Simulation summary

When Mn2SiO4 (Fd-3m, no. 227) is calculated with PET-OMat-S (machine-learned potential) (remark: not the ground state; without LO-TO splitting), the highest optical phonon frequency at Γ is 781 cm^-1. We ran rev-vdW-DF2 on hexagonal-diamond Ge (P63/mmc, no. 194) (remark: without LO-TO splitting) and found that its highest optical phonon frequency at Γ is 270 cm^-1. In experiments on it, the highest zone-centre phonon is 299 cm⁻¹ (4-layer polytype, powder, Raman). We ran PET-OMat-S (machine-learned potential) on Ti2CoAuP2 (Pmn21, no. 31) (remark: without LO-TO splitting) and found that its highest optical phonon frequency at Γ is 353 cm^-1. We ran PBEsol on γ-Ge3N4 (Fd-3m, no. 227) (remark: without LO-TO splitting) and found that its highest optical phonon frequency at Γ is 826 cm^-1. As measured, Ge3N4 (Fd-3m) has a highest zone-centre phonon of 856 cm⁻¹ (powder, Raman spectroscopy).